According to PBEsol, PdAgZnCd in F-43m has an atomic volume of 15.9 Å³ per atom.
At the PET-OMat-S (machine-learned potential) level, LuAgS2 in I4_1md (remark: without LO-TO splitting) shows a top zone-centre optical mode of 287 cm^-1.
According to r2SCAN, Ag2HfTeO6 in Fm-3m has a reciprocal of the direction-averaged inverse hole effective mass of 1.953 m₀.
At the SevenNet-l3i5 (machine-learned potential) level, MnGe4Se5 in Immm shows a lowest Γ-point phonon frequency excluding acoustic modes (imaginary reported as negative) of -105.6 cm^-1.
In experiments on unstrained TiPd (Pm-3m), the volume is 16.08 Å³/atom (diffraction). At the PBEsol level, B19 TiPd in Pmma (-1.2% uniaxial strain along [100]) shows an atomic volume of 15.0 Å³ per atom.
At the HSE06 level, Hg2Cd2SeTe3 in P3m1 shows a theoretical band gap E_g of 0.26 eV.
According to HSE06, BaCu4As2 in R-3m has a N(E) within ~0.2 eV of E_F of 0.130 states/eV per atom.
At the PET-OMat-S (machine-learned potential) level, Mg2Zn4SeTe5 in P3m1 shows an atomic volume of 30.1 Å³ per atom.
At the GFN1-xTB (tight binding) level, GeSi3 in P-4m2 shows a shear modulus (VRH average) of 43.07 GPa, an aggregate Young's modulus Y (VRH) of 109.8 GPa, a single-crystal elastic constant C11 of 144.8 GPa, a single-crystal elastic constant C12 of 38.25 GPa, a single-crystal elastic constant C13 of 59.98 GPa and a single-crystal elastic constant C33 of 123.4 GPa.
According to PBEsol, AsPTe2S4 in P1 has a theoretical band gap E_g of 0.79 eV.
At the TASK level, Re3S2Se2Te2 in P3m1 shows a N(E) within ~0.2 eV of E_F of 0.756 states/eV per atom.
Measurements on unstrained Mn2CoGe (F-43m) find a saturation moment per atom of 0.7475 μB (polycrystal, 5 K, SQUID). At the LDA level, Mn2CoGe in P4/mmm (-3% biaxial strain parallel to (001)) shows a net spin moment of 1.27 μ_B/atom.
At the PBEsol+D3(BJ) level, MgHg2Te3 in P-3m1 (remark: doubtful: it includes the strain energy of another functional's geometry) shows an E_form of -0.25 eV atom⁻¹.
At the rev-vdW-DF2 level, VMoS2Te2 in R3m (fixed WMoS2Te2 cell) shows a net spin moment of 0.12 μ_B/atom.
Experiment gives SrO (Fm-3m) a longitudinal speed of sound of 5.674 km/s (300 K, Hill average of single-crystal elastic constants), a transverse speed of sound of 3.49 km/s (240 K, Hill average of single-crystal elastic constants) and a Debye temperature of 437.8 K (rock salt, 298 K, from elastic constants, Hill average of single-crystal elastic constants, ultrasonic pulse). At the MACE-MPA-0 (machine-learned potential) level, rock-salt SrO in Fm-3m shows a polycrystalline longitudinal elastic wave velocity v_l of 5.742 km/s, a transverse wave speed c_T in a polycrystalline solid of 3.397 km/s and a Debye temperature (elastic) of 431.1 K.
According to optB88-vdW, Li3BiS4 in I4/mmm has a N(E) within ~0.2 eV of E_F of 0.752 states/eV per atom.